{"compound": "MgCaPt₂Al₂", "space_group": "P3̄m1", "method": "MACE-MPA-0 (machine-learned potential)", "remark": "without LO-TO splitting", "ω_max(Γ) [1/cm]": 320}
{"compound": "CoMn₇", "space_group": "Fm3̄m", "method": "GGA-PBEsol", "remark": "without LO-TO splitting", "ω_max(Γ) [1/cm]": 295}
{"compound": "NbCr₂C₂", "space_group": "R3̄m", "system": "[11̄00] axis strained uniaxially by +0.75%", "method": "SevenNet-l3i5 (machine-learned potential)", "remark": "without LO-TO splitting", "ω_max(Γ) [1/cm]": 687}
{"compound": "Sc₃RuGaAl₂Ge₂", "space_group": "Amm2", "method": "GGA-PBEsol", "remark": "without LO-TO splitting", "ω_max(Γ) [1/cm]": 375}
{"compound": "ZnWSe₄", "space_group": "C2/c", "system": "at a pressure of 3 GPa", "method": "rVV10", "remark": "without LO-TO splitting", "ω_max(Γ) [1/cm]": 258}
{"compound": "YPdZn₄", "space_group": "R3m", "method": "HSE", "remark": "without LO-TO splitting", "ω_max(Γ) [1/cm]": 260}
{"compound": "InPO₄ (indium(III) phosphate)", "space_group": "Cmmm", "system": "applied [010]–[100] shear of +5.4%", "method": "r²SCAN", "remark": "without LO-TO splitting", "ω_max(Γ) [1/cm]": 870}
{"compound": "CaPdNiP2", "space_group": "I-4m2", "method": "HSE", "remark": "without LO-TO splitting", "ω_max(Γ) [1/cm]": 433}
{"compound": "SiO₂ (silicon dioxide)", "space_group": "C222₁", "system": "uniaxially strained by +4.5% along [001], zero transverse strain", "experiment": "unstrained SiO2 (rutile (stishovite), P42/mnm): highest zone-centre phonon = 967 cm⁻¹ (Raman scattering)", "method": "r²SCAN", "remark": "doubtful: the cell's symmetry or starting geometry may have kept it from a lower structure; without LO-TO splitting", "ω_max(Γ) [1/cm]": 1249}
{"compound": "GaAlN₂", "space_group": "R3̄m", "method": "GGA-PBEsol", "remark": "without LO-TO splitting", "ω_max(Γ) [1/cm]": 755}
{"compound": "In₅GaAs₂Sb₄", "space_group": "C2", "system": "(001) in-plane biaxial strain of +3%", "method": "r²SCAN", "remark": "without LO-TO splitting", "ω_max(Γ) [1/cm]": 204}
{"compound": "Bi₄As₂S₃", "space_group": "P3̄m1", "method": "PET-MAD-S 1.6+D3(BJ) (machine-learned potential)", "remark": "without LO-TO splitting", "ω_max(Γ) [1/cm]": 249}